Simulation summary

| crystal | symmetry | functional | remark | result | measured |
|---|---|---|---|---|---|
| CrSbS2 | R-3m, no. 166 | r²SCAN | - | electron occupation of the 3d subshell per chromium atom 4.7; centroid of the occupied Cr 3d PDOS (E_F = 0) -2.87 eV; electron occupation of the 5s subshell per antimony atom 1.9; centroid of the occupied Sb 5s PDOS (E_F = 0) -8.90 eV; electron occupation of the 5p subshell per antimony atom 2.8; centroid of the occupied Sb 5p PDOS (E_F = 0) -3.28 eV | - |
| LaCu2AlSn | P4/nmm | r²SCAN | - | minimum copper–aluminum bond distance d_min 2.51 Å; minimum copper–tin bond distance d_min 2.59 Å; minimum lanthanum–tin bond distance d_min 3.32 Å | - |
| Ag2Ba3As4 | C2/m, no. 12 | r2SCAN+rVV10 | - | reflectance at a wavelength of 450 nm 38 %; reflectance at a wavelength of 550 nm 36 %; reflectance at a wavelength of 633 nm 36 %; reflectance at a wavelength of 650 nm 36 % | - |
| AgSrP | P63/mmc, no. 194 | r²SCAN | - | Pugh's ratio B/G 1.56; longitudinal sound velocity 4.62 km/s; speed of sound (transverse waves) 2.71 km/s; average acoustic velocity 3.01 km/s; Θ_D 313 K; theoretical minimum κ_L 0.68 W/(m·K) | - |
| phase II CsNO3 | - | r²SCAN | - | formation energy from the elements -1.07 eV per atom | formation enthalpy = -506.1 kJ/mol (298.15 K, National Bureau of Standards evaluation of thermochemical measurements) |
| Zn3IrCa2Ge4 | P-4m2, no. 115 | r²SCAN | - | atomic volume 18.6 Å3/atom | - |
| Zn2Rh4VGe | P4/mmm, no. 123 | r²SCAN | - | G 75.9 GPa; elastic modulus 203 GPa; ν 0.34; volumetric mass density 10.3 g/cm³; modulus of hydrostatic compression 212 GPa; universal anisotropy index A^U 0.41 | - |
| Mg3Zr2TiN6 | C2/m | r²SCAN | - | minimum titanium–nitrogen bond distance d_min 2.11 Å; minimum magnesium–nitrogen bond distance d_min 2.18 Å; minimum zirconium–nitrogen bond distance d_min 2.18 Å | - |
| AuPtBa4 | C2/c, no. 15 | r2SCAN+rVV10 | - | worst-axis ρ_0λ 44.2 ×10⁻¹⁶ Ω m² | - |
| Fe3Sb2O4Br4 | Cmce, no. 64 | r2SCAN+U+rVV10 shifted to the HSE06 gap | - | long-wavelength index of refraction 2.06; electronic part of the relative permittivity (ε_el) 4.25; n(589 nm) 2.15; Δn (long-wavelength limit) 0.132; birefringence (λ = 589 nm) 0.177; Abbe number V_d 15 | - |
| AcO2H | P21, no. 4 | r2SCAN shifted to the HSE06 gap | - | n (λ = 589 nm, E at 27° to c) 1.84; n_b(589 nm) 1.87; RI at 589 nm (vibration direction 13° from a) 1.87 | - |
| InZn8Au6 | R-3, no. 148 | r²SCAN | - | spectral position of the reflectivity minimum 510 nm; R_min at the reflectivity dip 60 % | - |
| SnGaGe2 | I-42d, no. 122 | r²SCAN | - | imaginary part of the interband dielectric function at 0.5 eV 6.8; imaginary part of the interband dielectric function at 0.75 eV 3.2; imaginary part of the interband dielectric function at 1 eV 5.2; imaginary part of the interband dielectric function at 1.25 eV 7.7; imaginary part of the interband dielectric function at 1.5 eV 8.3; imaginary part of the interband dielectric function at 2 eV 6.4 | - |
| CaLa2Zn | P4/mmm | r²SCAN | metallic, and in good metals electrons carry most of the heat | κ_e at 300 K (Wiedemann–Franz, PBEsol) 9.8 W/(m·K); Pugh's ratio B/G 1.55; longitudinal sound velocity 3.12 km/s; speed of sound (transverse waves) 1.84 km/s; average acoustic velocity 2.04 km/s; Θ_D 188 K; theoretical minimum κ_L 0.36 W/(m·K) | - |
| VF4 | P21/c, no. 14 | r2SCAN+U+rVV10 | - | formation energy relative to the convex hull 0.0 meV/atom; volumetric mass density 3.49 g/cm³ | density = 3.15 g/cm³ (293 K, pyknometry) |
| ULi2KCl6 | C2/c, no. 15 | r2SCAN+U | - | fully spin-polarised energy range at the top of the valence band 3.07 eV; CBM offset between the two spin channels 0.39 eV | - |
| IrYLa2Sr | P4/mmm, no. 123 | r²SCAN | - | DOS at E_F 0.98 per eV per atom | - |
| Sr3Ca2Al9 | R-3m | r²SCAN | - | electron occupation of the 3p subshell per aluminum atom 2.6; centroid of the occupied Al 3p PDOS (E_F = 0) -2.48 eV | - |
| Y6BiS4 | Cmcm | r²SCAN | - | average partial charge on yttrium by Bader partitioning 1.55 e; average partial charge on bismuth by Bader partitioning -2.05 e; average partial charge on sulfur by Bader partitioning -1.76 e | - |
| Pd3CaGe | P4mm, no. 99 | r²SCAN | - | average Bader volume of Ca 13.6 Å3; average Bader volume of Pd 20.7 Å3; average Bader volume of Ge 16.9 Å3 | - |
| Co5Fe | P-3m1, no. 164 | r²SCAN | - | unscreened Drude plasma energy 7.62 eV; lowest unscreened intraband plasma energy over electric-field directions 7.56 eV; lowest plasmon energy 15.49 eV; plasmonic quality factor −ε_1/ε_2 at 633 nm 0.21; fraction of incident sunlight absorbed by an opaque specimen 30 %; luminous transmittance of a 10 nm thick film 29 % | - |
| NdPrGeI2 | P3m1, no. 156 | r2SCAN+rVV10 | - | density-of-states mass of conduction electrons 1.0 m_0; effective density of states at the conduction band edge at 300 K 2.6e+19 cm^-3; spacing of the two lowest CBs 2.45 eV; hole eff. mass 1.1 m_0; density-of-states mass m_d* for holes 2.0 m_0; effective density of states at the valence band edge at 300 K 7.3e+19 cm^-3 | - |
| MnHg2KCl8 | P-1, no. 2 | r2SCAN+U+rVV10 shifted to the HSE06 gap | - | calculated absorption onset relative to the band gap 0.10 eV; optical absorption edge at 10 μm⁻¹ (direct transitions only) 3.02 eV; direct optical absorption coefficient α at λ = 589 nm 0.00 per μm; ideal PCE at 0.5 μm absorber thickness (direct transitions only) 14.3 % | - |
| NpLi2Te3 | C2/m, no. 12 | r2SCAN+rVV10 | - | magnetization M 0.00 Bohr magnetons per atom | - |